Simulation summary

- lead carbonate (space group Pmmn, orthorhombic), under an applied pressure of 2 GPa: rev-vdW-DF2 average volume per atom 11.9 A^3/atom [observed: PbCO3 (Pnma) at ambient pressure: volume = 13.50 Å³/atom (diffraction)]
- Cd₂SSe₃Zn₂ (space group P3m1, trigonal): GGA-PBEsol average volume per atom 24.4 A^3/atom
- magnesium acetylide (space group P4₂/mnm, tetragonal), ε_biax = -1.5% in the (100) plane: GGA-PBEsol average volume per atom 12.4 A^3/atom
- Ti2CoPt2CuAl2 (space group P-4m2): r²SCAN (remark: not the ground state) average volume per atom 14.1 A^3/atom
- TaNb2P3 (space group Immm), at 3 GPa: r²SCAN average volume per atom 16.0 A^3/atom
- Cs₂HgRb₂Sb₂ (space group R-3m, rhombohedral), ε_biax = +1% in the (0001) plane: r²SCAN average volume per atom 53.8 A^3/atom
- AgMnSe₄Ti (space group Imma, orthorhombic): r²SCAN average volume per atom 22.7 A^3/atom
- IBr3 (space group P-1), at 4 GPa: r2SCAN+D3(BJ) average volume per atom 28.9 A^3/atom